First-principles data

We ran DFT (PBEsol) on the (100) surface plane of tetragonal LaRhNiGa2 [P4/nmm, No. 129] (film 8.5 angstroms in thickness) and found that its work function φ is 3.91 eV.
When substitutional cobalt on the nickel site (CoNi) (next to 12 Ni) in tetragonal CrNi3 [P4/mmm, No. 123] (1 of 27 replaced) is calculated with DFT (PBEsol) (remark: doubtful), the total spin moment per cell is 5.589 μ_B.
We ran DFT-LDA on the (11-20) surface plane of AlB2-type tantalum diboride [P6/mmm, No. 191] (film 9.3 angstroms in thickness) and found that its work function φ is 5.08 eV. In the lab, TaB2 (P6/mmm) shows a work function of 4.09 eV (298 K).
We ran HSE06 hybrid DFT on hexagonal Ni2Ge (dinickel germanide) [P-62m, No. 189] and found that its density of states within about 0.4 eV of the Fermi energy is 0.254 states/eV per atom.
When tetragonal MgZnSi2P4 [I-4, No. 82] is calculated with DFT (PBEsol), the bulk elastic modulus is 84 GPa.
We ran DFT-LDA on tetragonal ZrNbTa2Ge2 [P4mm, No. 99] and found that its density of states within about 0.4 eV of the Fermi energy is 0.468 states/eV per atom.
When substitutional silicon on the gallium site (SiGa) in tetragonal BaMgGa [P4/nmm, No. 129] (1 of 8 replaced) is calculated with PET-MAD-S 1.6 (machine-learned potential), the substitutional energy is -0.21 eV.
We ran DFT (PBEsol) on substitutional bismuth on the tin site (BiSn) in orthorhombic In2SnTeO8 [Cmmm, No. 65] (1 of 4 replaced) and found that its substitutional energy is 2.35 eV.
When substitutional niobium on the vanadium site (Nb_V) in L12 VIr3 (1 of 8 replaced) is calculated with r2SCAN meta-GGA, the lattice parameter along the a axis is 3.822 Å, the ⟨d⟩ from the doped site to its 12 NNs is 2.734 Å and the relative change in mean atomic volume is 0.953 %.
We ran r2SCAN meta-GGA on the (11-20) surface of AgInSe2 [P3m1] (4.3 Å film) and found that its calculated lowest direct band-gap energy E_dir is 2.283 eV. In the lab, bulk AgInSe2 (I-42d) shows a band gap of 1.2 eV.
When cubic Ti2VIr [Fm-3m, No. 225] is calculated with WC, the magnetic moment per atom is 0.36 μB per atom.
We ran TASK on substitutional germanium on the nickel site (GeNi) (site 3 of 3) in rhombohedral Ba6Ni5O15 [R32, No. 155] (1 of 5 replaced) and found that its total spin moment per cell is 1.988 μ_B and its maximum local spin moment is 1.645 μ_B.
When monoclinic VIr8Ni2 [C2/m, No. 12] is calculated with PET-OMat-S (machine-learned potential), the volume per atom is 13.8 Å3/atom.
When the (101) surface of Cu2ZnI4 [I-42m] (10.6 Å film) is calculated with HSE06 hybrid DFT, the VBM depth below vacuum is 6.23 eV.
When Y substituting for Ca in SrCa2Mg9 [R-3m] (1 in 8) is calculated with DFT (PBEsol), the lattice parameter along the a axis is 6.198 Å, the unit cell dimension c is 29.54 Å, the ⟨d⟩ from the doped site to its 16 NNs is 3.627 Å and the relative change in mean atomic volume is -0.615 %.
When a neutral zirconium-on-niobium antisite defect (ZrNb) in trigonal Zr3NbAl2C2 [P3m1, No. 156] (32-site supercell, all Δμ = 0 relative to the elemental phases) is calculated with DFT-LDA (remark: doubtful: it includes the strain energy of another functional's geometry), the ΔEf is -0.59 eV.
We ran N12-SX on the (11-20) surface plane of rhombohedral Rb4SeTe [R-3m, No. 166] (film 5.8 angstroms in thickness) and found that its VBM depth below vacuum is 3.50 eV.
We ran r2SCAN meta-GGA on tetragonal BaLaRu2Ge2 [P4mm, No. 99] and found that its lattice parameter along the a axis is 4.350 Å and its unit cell dimension c is 7.882 Å.
When substitutional hafnium on the scandium site (HfSc) in rhombohedral Sc2Pd4ZnIn [R-3m, No. 166] (1 of 8 replaced) is calculated with r2SCAN+SOC (remark: doubtful: it includes the strain energy of another functional's geometry), the substitutional energy is 0.48 eV.
We ran DFT (PBEsol) on the (0001) surface plane of hexagonal Fe3Si (triiron silicide) [P6_3/mmc, No. 194] (film 6.1 angstroms in thickness) and found that its magnetic moment per atom is 1.36 μB per atom.
When substitutional tin on the germanium site (SnGe) (next to 6 Ni and 3 Pd) in trigonal PdNiGe [P31m, No. 157] (1 of 9 replaced) is calculated with HISS, the density of states within about 0.4 eV of the Fermi energy is 0.195 states/eV per atom.
When a neutral Ni-on-Mn antisite in MnNi2Zn [P4/mmm] (32-atom cell, from the pure elements) is calculated with r2SCAN meta-GGA, the ΔEf is 0.96 eV.
When the (001) surface plane of orthorhombic K2TlBr3 [Immm, No. 71] (film 13.9 angstroms in thickness) is calculated with SevenNet-0 (machine-learned potential), the surface energy is 0.19 J/m^2.
When the (010) surface plane of orthorhombic YWO4 [Cmmm, No. 65] (film 10.3 angstroms in thickness) is calculated with DFT-LDA, the density of states within about 0.2 eV of the Fermi energy is 0.504 states/eV per atom.
When the (100) surface of AgIBr2 [C2/m] (7.4 Å film) is calculated with DFT-LDA, the E_vac − E_CBM is 5.28 eV.
When Ge substituting for Ga in LaIr2Ga2 [I4/mmm] (1 in 10) is calculated with DFT (PBEsol), the substitutional energy is -0.40 eV.
When triclinic Cu4Hg2Ge2Te7S [P1, No. 1] is calculated with PET-OMAD-S+D3(BJ) (machine-learned potential), the polycrystalline shear wave velocity is 1.664 km s⁻¹ and the Debye temperature from elastic constants is 188.3 K.
We ran HSE06 hybrid DFT on the (110) surface of WMo2Cr [P4/mmm] (8.7 Å film) and found that its calculated band-gap energy is 0.00 eV.
When rhombohedral Bi6TeO12 [R-3, No. 148] is calculated with optB86b-vdW (remark: doubtful: it includes the strain energy of another functional's geometry), the formation energy from the elements is -1.36 eV per atom.
When GeS [P63mc] is calculated with rev-vdW-DF2, the volume per atom is 22.3 Å3/atom. When GeS (Pnma) is measured, the volume is 20.54 Å³/atom (diffraction).
When a neutral selenium-on-lead antisite defect (SePb) (next to 5 S and 1 Se) in tetragonal Pb2SSe [P4/nmm, No. 129] (32-site supercell, all Δμ = 0 relative to the elemental phases) is calculated with DFT (PBEsol), the ΔEf is 2.66 eV.
We ran rMS-RPBEl on the (110) surface plane of tetragonal Ti2NbRh3 [P4/mmm, No. 123] (film 4.1 angstroms in thickness) and found that its work function φ is 4.06 eV.